First-principles data

r2SCAN gives VPt12Ga3 in P4/mmm an average V Bader charge of 1.45 e, an average Pt Bader charge of -0.37 e and an average Ga Bader charge of 0.98 e.

r2SCAN gives Zr$_{4}$Mn$_{2}$In$_{5}$ in P2/m a site-averaged Mn spin moment (incl. induced contributions) of 2.41 Bohr magnetons.

r2SCAN+U gives BaDy$_{2}$CoO$_{5}$ in Pnma a principal EFG component V$_{zz}$ at the Ba site of 10.5 ×10²¹ V/m², an electric field gradient asymmetry η at the barium nucleus of 0.02, a size of the Ba NMR quadrupolar coupling C$_{Q}$ of 59.9 MHz, a highest Ba NQR frequency of 30.0 MHz, a principal EFG component V$_{zz}$ at the Co site of 9.60 ×10²¹ V/m² and an electric field gradient asymmetry η at the cobalt nucleus of 0.54.

r2SCAN+rVV10 predicts that AuInS$_{2}$ in Ibam has an average Au Bader charge of 0.11 e, an average In Bader charge of 1.33 e and an average S Bader charge of -0.72 e.

r2SCAN predicts that TiV in P4/nmm has a shortest V–V distance of 2.66 angstrom and a nearest-neighbour Ti–V distance of 2.73 angstrom.

r2SCAN predicts that Sc3InCN in P-3m1 has an interband contribution to ε$_{2}$ at 3 eV of 8.6 and an interband contribution to ε$_{2}$ at 5 eV of 6.9.

r2SCAN+rVV10 predicts that KLaMnTe$_{3}$ in Cmcm has a net spin moment of 0.00 μB/atom.

As measured, CaIrO3 (post-perovskite, Cmcm) has a band gap of 0.34 eV (resistivity). r2SCAN predicts that calcium iridate in R$\bar{3}$c has a computed band-gap energy (incl. SOC) of 0.00 eV.

r2SCAN predicts that Sr4Pt3Ge in Pmm2 has a formation energy of -0.84 eV/atom.

r2SCAN+rVV10 predicts that (NH$_{4}$)$_{2}$C$_{6}$O$_{8}$N$_{6}$ in C2/m has an energy separation ΔE to the next valence band of 1.13 eV.

r2SCAN+rVV10 gives AuAlTe2 in Pccm an effective hole mass for density of states calculations of 0.58 m0, an effective valence band density of states (300 K) of 1.1e+19 cm⁻³ and an energy separation ΔE to the next valence band of 0.32 eV.

r2SCAN+rVV10 predicts that RbNaHg$_{2}$I$_{6}$ in R3 has an avg. Bader vol. (Rb) of 29.8 Å3, an avg. Bader vol. (Na) of 10.7 Å3, an avg. Bader vol. (Hg) of 30.4 Å3 and an avg. Bader vol. (I) of 53.5 Å3.

r2SCAN+U predicts that Mg$_{14}$CoCrO$_{16}$ in P4/mmm has a size of the Cr NMR quadrupolar coupling C$_{Q}$ of 15.1 MHz and a highest Cr NQR frequency of 7.54 MHz.

r2SCAN gives Rh2Zn6Ga in C2/m a Re(ε) at 633 nm of 1.4 and an ε$_{2}$ at 633 nm of 16.

r2SCAN gives ThRu3B2 in P6/mmm a density of states at the Fermi level of 0.64 per eV per atom.

r2SCAN+U predicts that Ca$_{5}$MnO$_{6}$ in C2/m has a B$_{0}$ of 122 GPa.

r2SCAN gives BaCoIO$_{6}$ in P312 an electron band mass of 2.40 m0.

r2SCAN+rVV10 predicts that TaSeS in R3m has a plasma frequency of 2.18 eV, a Fermi velocity v$_{F}$ (rms) of 2.70 ×10⁵ m/s, a figure of merit ρ$_{0λ}$ of 30.4 ×10⁻¹⁶ Ω m², a lowest free-carrier plasma energy of 0.46 eV, an ω$_{p}$,max of 2.65 eV and a resistivity × MFP along the best axis of 20.6 ×10⁻¹⁶ Ω m².

r2SCAN+SOC predicts that MnNi2Ir in P4/mmm has a manganese orbital moment m$_{orb}$ for S ∥ c of 0.091 Bohr magnetons, a nickel orbital moment m$_{orb}$ for S ∥ c of 0.040 Bohr magnetons, an iridium orbital moment m$_{orb}$ for S ∥ c of -0.064 Bohr magnetons, an orbital moment μ$_{L}$ of Mn for spins parallel to the a axis of 0.045 Bohr magnetons, an orbital moment μ$_{L}$ of Ni for spins parallel to the a axis of 0.038 Bohr magnetons and an orbital moment μ$_{L}$ of Ir for spins parallel to the a axis of -0.055 Bohr magnetons.

r2SCAN gives MnNiIrAl in F$\bar{4}$3m a B$_{0}$ of 200 GPa.

r2SCAN predicts that Ni$_{4}$Rh$_{2}$Pt$_{3}$ in C2/m has a Ni-projected spin moment magnitude from a calculation with spin-orbit coupling of 0.97 Bohr magnetons, a Rh-projected spin moment magnitude from a calculation with spin-orbit coupling of 0.87 Bohr magnetons, a Pt-projected spin moment magnitude from a calculation with spin-orbit coupling of 0.39 Bohr magnetons and a net spin magnetic moment including spin–orbit interaction of 6.44 μB per formula unit.

r2SCAN gives Co$_{2}$AuSn$_{4}$ in R$\bar{3}$m a ρλ figure of merit along the worst transport axis of 31.1 ×10⁻¹⁶ Ω m².

r2SCAN gives CaHf$_{4}$N$_{6}$ in Cmcm a 5d-projected electron count per Hf site in the occupied bands of 2.0, a DOS-weighted average of E − E$_{VBM}$ over occupied Hf 5d states of -3.04 eV, a 2p-projected electron count per N site in the occupied bands of 4.3 and a DOS-weighted average of E − E$_{VBM}$ over occupied N 2p states of -2.38 eV.

r2SCAN+rVV10 gives nickel phosphorus triselenide in R$\bar{3}$ a 3d-projected electron count per Ni site in the occupied bands of 8.6, a DOS-weighted average of E − E$_{VBM}$ over occupied Ni 3d states of -2.26 eV, a 3p-projected electron count per P site in the occupied bands of 3.1, a 4p-projected electron count per Se site in the occupied bands of 4.4 and a DOS-weighted average of E − E$_{VBM}$ over occupied Se 4p states of -3.06 eV.

r2SCAN+rVV10 shifted to the HSE06 gap predicts that C$_{18}$H$_{10}$N$_{2}$O in P$\bar{1}$ has a static index of refraction (electronic only) of 2.01, an ε$_{∞}$ of 4.06, an index of refraction at 589 nm of 2.25, a long-wavelength birefringence of 0.776, a Δn(589 nm) of 1.194 and a direct absorption edge (α = 1 μm⁻¹) of 2.60 eV.

r2SCAN+rVV10 gives Tl$_{2}$ReBr$_{4}$Cl$_{2}$ in C2/m an average Tl Bader charge of 0.75 e, an average Re Bader charge of 1.59 e, an average Br Bader charge of -0.49 e and an average Cl Bader charge of -0.58 e.

r2SCAN gives Ba$_{2}$Mg$_{3}$Zn in R$\bar{3}$m an interband contribution to ε$_{2}$ at 3 eV of 8.1 and an interband contribution to ε$_{2}$ at 5 eV of 2.7.

r2SCAN predicts that SrMgSn in P4/nmm has an avg. Bader vol. (Sr) of 22.8 Å3, an avg. Bader vol. (Mg) of 8.4 Å3 and an avg. Bader vol. (Sn) of 59.5 Å3.

r2SCAN predicts that Sr$_{2}$Ni$_{9}$Ga in Cmmm has a μ_0M_s of 0.21 T and a spin polarization at the Fermi level of -56 %.

r2SCAN gives SrCoOSe in P63mc a formation energy of -1.76 eV/atom.

r2SCAN predicts that MgAg3Zn4 in Immm has a Re(ε) at 633 nm of -19 and an ε$_{2}$ at 633 nm of 15.

r2SCAN predicts that Nb$_{4}$InC$_{2}$Sb in P$\bar{6}$m2 has a Re(ε) at 633 nm of 1.9 and an ε$_{2}$ at 633 nm of 22.